Computed values

HfScB4 (P6/mmm), 2 + 2 superlattice | DFT-LDA | density of states within about 0.4 eV of the Fermi energy: 0.208 states/eV per atom
AlIn2GaTe2SeS (Cm, No. 8) | HSE06+D3(BJ) | hole conductivity effective mass (directional harmonic mean): 0.319 m₀ | polycrystalline shear modulus in the Voigt-Reuss-Hill approximation: 14.06 GPa | VRH Young's modulus: 36.44 GPa | largest normal-mode wavenumber at the simulation cell's Brillouin-zone center: 387.9 cm⁻¹ | In3GaTe2SeS–Al3GaTe2SeS mixing energy (Cm endmembers as reference): 6.759 meV per atom | Poisson's ratio (Hill): 0.295
In2GaAs3 (P3m1, No. 156), with the lattice vectors of In2GaP3 | r2SCAN meta-GGA | lowest ω_opt(Γ) (< 0 if imaginary): 26.15 cm⁻¹
Cu2AlGaTe4 (I-4, No. 82) | DFT (PBEsol) | lowest ω_opt(Γ) (< 0 if imaginary): 56.62 cm⁻¹
LaPdIn2 (Fm-3m, No. 225) | PET-OMAD-S (machine-learned potential) | cell volume per atom: 22.7 Å³ per atom [measured: LaPdIn2 (Cmcm): volume = 23.24 Å³/atom (diffraction)]
Ti2SSe2Te (P3m1) | DFT-LDA | theoretical Eg: 0.00 eV
Sc4In2YN7 (R3m) | DFT (PBEsol) | n∞ (orientational average): 3.140
Hg3ZnSeTe3 (Cm, No. 8) | r2SCAN meta-GGA (remark: without LO-TO splitting) | highest-frequency Γ mode without LO–TO splitting: 185 cm⁻¹
Mg2PbS3 (P-3m1, No. 164), under biaxial strain of +1% in the (0001) plane | r2SCAN meta-GGA | lowest ω_opt(Γ) (< 0 if imaginary): 67.63 cm⁻¹ | Tr(κL)/3 at 300 K: 2.001 W/m·K | κ_lat ⊥ c at 300 K: 2.080 W/m·K | phonon thermal conductivity along the c-axis at 300 K: 1.841 W/m·K | κl,avg (300 K, no isotope scattering): 2.011 W/m·K
Y2Ag2Se3S (Cm), at 4 GPa | optB88-vdW | cell volume per atom: 23.4 Å³ per atom
La2GaCoO6 (R-3) | r2SCAN meta-GGA | formation energy from the elements: -2.77 eV/atom
Zn4SSe2Te (P-4m2, No. 115) | PET-MAD-S 1.6 (machine-learned potential) | bulk modulus B0: 60 GPa
Ac4N2Se2O (Cm) | HSE06 hybrid DFT (remark: doubtful) | average electron effective mass: 0.88 m₀
Al2B5N6P (R3m), +3% biaxial strain in the (0001) plane | HSE06 hybrid DFT | theoretical Eg: 0.88 eV
HfTaB4 (P6/mmm, No. 191) | r2SCAN meta-GGA | density of states within about 0.2 eV of the Fermi energy: 0.207 states/eV per atom | polycrystalline shear modulus in the Voigt-Reuss-Hill approximation: 234.5 GPa | VRH Young's modulus: 553.6 GPa | single-crystal elastic constant C11: 621.4 GPa | single-crystal elastic constant C12: 110.2 GPa | single-crystal elastic constant C13: 168.5 GPa
ZnAlBO4 (I-4, No. 82), under 8 GPa | DFT-LDA | cell volume per atom: 9.4 Å³ per atom
ZrMoSe3Te (P3m1, No. 156), +1.5% shear deformation between [1-100] and [0001] | r²SCAN+rVV10 | density of states within about 0.2 eV of the Fermi energy: 0.332 states/eV per atom | E_strained − E_unstrained: 0.154 meV per atom | shear stress: 0.137 GPa
RbHI2 (I4/mcm) | PBEsol+D3(BJ) | bulk modulus B0: 14 GPa
KBiSe2 (R3m, No. 160), under 3 GPa | DFT (PBEsol) | cell volume per atom: 27.9 Å³ per atom [measured: KBiSe2 (R-3m) at ambient pressure: volume = 30.22 Å³/atom (298 K, diffraction)]
HfZr3O2 (C2/m, No. 12) | r2SCAN meta-GGA | density: 8.519 g/cm3 | avg. NN distance rNN: 2.275 angstrom | lattice constant a: 10.28 angstrom | cell parameter along the b axis: 6.402 angstrom | c lattice constant: 7.684 angstrom | lattice parameter β (conventional cell): 131.7 degrees
rubidium iodate (R3m, No. 160), with the lattice vectors of CsIO3 | HSE06 hybrid DFT | theoretical lowest direct bandgap: 4.428 eV [measured: unstrained RbIO3 (R3m): band gap = 4.0 eV (powder)]
Ti2ZnSn (P4/mmm), on the lattice of Ti2ZnAl | DFT (PBEsol) | in-plane ρλ product: 7.878 10⁻¹⁶ Ω m² | ρλ along the c-axis: 20.94 10⁻¹⁶ Ω m²
ZrTaSi (P4/nmm, No. 129) | r2SCAN meta-GGA | density of states within about 0.4 eV of the Fermi energy: 0.383 states/eV per atom
B2 ScPd | DFT-LDA | cell volume per atom: 16.8 Å³ per atom [measured: volume = 17.69 Å³/atom (diffraction)]